Computed values

compound; symmetry; case; method; remark; result; measured
rutile-type O2Ru; -; -; GFN1-xTB (tight binding); -; volume 10.5 Å³/atom; volume = 10.45 Å³/atom (diffraction)
Cu3Hf2Ni3; R32; on the lattice of Ti2Ni3Cu3; SCAN+rVV10; -; electronic DOS in a window of about ±0.2 eV centered on the Fermi energy 0.405 states/eV per atom; -
ullmannite-type BiIrSe; -; -0.8% uniaxial strain along [111]; DFT-PBEsol; -; conduction-band effective mass 0.26 m_0; -
Ba6HfO14Ti3; Amm2; -; DFT-HSE06; -; computed bandgap energy 3.42 eV; -
Ti4CoCu8Al3; P4/mmm; +0.8% biaxial strain in the (001) plane; DFT-r2SCAN; -; "electronic DOS in a window of about ±0.4 eV centered on the Fermi energy 0.550 states/eV per atom; spin polarisation in the vicinity of the Fermi level 5.64 %; maximum local spin moment 1.807 μB"; -
SC16 AsGa; Pa-3; +2% uniaxial strain along [110], other dimensions held; GFN1-xTB (tight binding); -; "strain energy 2.545 meV per atom; uniaxial stress (tension positive) 1.809 GPa"; -
S2Ti; P6_3/mmc; -; r²SCAN+D3(BJ); -; bulk modulus B 47 GPa; S2Ti (P-3m1): bulk modulus = 45.9 GPa (by x-ray diffraction under pressure)
AlFeGa; I4mm; at 2 GPa; DFT-r2SCAN; -; computed Eg^dir 0.647 eV; -
As2InSe4Cl; C2/m; -; r²SCAN0; -; computed bandgap energy 2.23 eV; -
Zn3Cd2S2Te3; Cm; -; DFT-PBEsol; -; formation energy -0.49 eV/atom; -
GeO4Pb2; I4/mmm; on the lattice of Ca2GeO4; DFT-PBEsol; -; computed bandgap energy 1.50 eV; -
Al2B6Zn; P6/mmm; -; PET-OMAD-S (machine-learned potential); without LO-TO splitting; ω_max(Γ) 918 cm⁻¹; -
C6H6N2O4S; Cc; at 1.5 GPa; M06-HF; -; computed bandgap energy 9.30 eV; -
Al2CdGeO6; P-3m1; on the lattice of ZnAl2GeO6; HSE06+D3(BJ); -; computed Eg^dir 0.781 eV; -
LaPt; P63/mmc; -; PBEsol+SOC; -; "electronic DOS in a window of about ±0.2 eV centered on the Fermi energy 0.518 states/eV per atom; ⟨vF⟩ 5.173 10⁵ m/s"; -
Al2BiLaO6; P4/mmm; -; r²SCAN+rVV10; doubtful: it includes the strain energy of another functional's geometry; formation energy -3.06 eV/atom; -
PdS2; Pnnm; +2.4% biaxial strain in the (100) plane; SevenNet-l3i5 (machine-learned potential); -; volume 18.4 Å³/atom; unstrained PdS2 (Pbca): volume = 18.99 Å³/atom (diffraction)
InAl3P2SbAs; Cm; -1% biaxial strain in the (100) plane; DFT-HSE06; -; "computed Eg^dir 1.685 eV; direction-averaged hole mass mh (harmonic mean) 0.256 m_0; strain energy 2.481 meV per atom; average in-plane stress (σxx + σyy)/2 (tensile > 0) -1.645 GPa"; -
CS2; P6_3/mmc; at 1.5 GPa; RPA@r²SCAN; -; ΔH relative to P42/mnm 1450 meV per atom; -
Mn2AlGaN; P4/mmm; -; DFT-HSE06; -; total magnetic moment per atom 1.46 μ_B/atom; -
CuNiY2; P2_1/m; -; DFT-r2SCAN; -; electronic DOS in a window of about ±0.2 eV centered on the Fermi energy 0.645 states/eV per atom; -
BaCa2CdInZn2; R3m; -; DFT (LDA); -; computed bandgap energy 0.00 eV; -
Ba2Au6SiGe; P4mm; at 2 GPa; DFT-r2SCAN; -; dilatation ΔV/V -2.736 %; -
AgNiTi4; P4/mmm; -; DFT-PBEsol; -; formation energy -0.20 eV/atom; -